Calculated properties

| Crystal | Symmetry | Method | Volume [Å³ per atom] | observed |
|---|---|---|---|---|
| monoclinic Pd$_2$Ag$_2$Bi | C2/m | r2SCAN | 18.1 | - |
| rhombohedral K$_4$Ac$_3$PaS$_8$ | R-3m | r²SCAN+rVV10 | 29.6 | - |
| rhombohedral AgScS$_2$ | R3m | r2SCAN | 19.6 | - |
| monoclinic Cu$_3$Zn(P$_2$O$_7$)$_2$ | P2$_1$/c | r2SCAN | 11.1 | - |
| tetragonal TaNi$_2$Cu | I4/mmm | r2SCAN | 12.3 | - |
| tetragonal thulium vanadate | I4$_1$/amd | r2SCAN | 12.8 | volume = 12.66 Å³/atom (diffraction) |
| tetragonal TlSnSbO$_6$ | P4$_2$nm | r2SCAN | 12.7 | - |
| tetragonal Co$_2$Ni$_9$Ga | P4/mmm | r2SCAN | 10.8 | - |
| hexagonal LaNi$_3$Ir$_2$ | P6/mmm | r2SCAN | 15.4 | - |
| Ti4CrIr3 | P4/mmm | r2SCAN | 14.6 | - |
| Na2NpO3 | C2/m | r2SCAN | 14.2 | - |
| monoclinic TlHgInI$_2$ | P2$_1$/m | r²SCAN+rVV10 | 35.2 | - |
| K3BiF6 | P21/c | r2SCAN | 19.2 | - |
| Mg3Zn3Al8 | Immm | r2SCAN | 17.6 | - |
| tetragonal Li$_4$GeV$_2$SiO$_{10}$ | P-4m2 | r²SCAN+U | 10.3 | - |
| tetragonal Cs$_2$PaSeI$_5$ | I4mm | r²SCAN+rVV10 | 43.8 | - |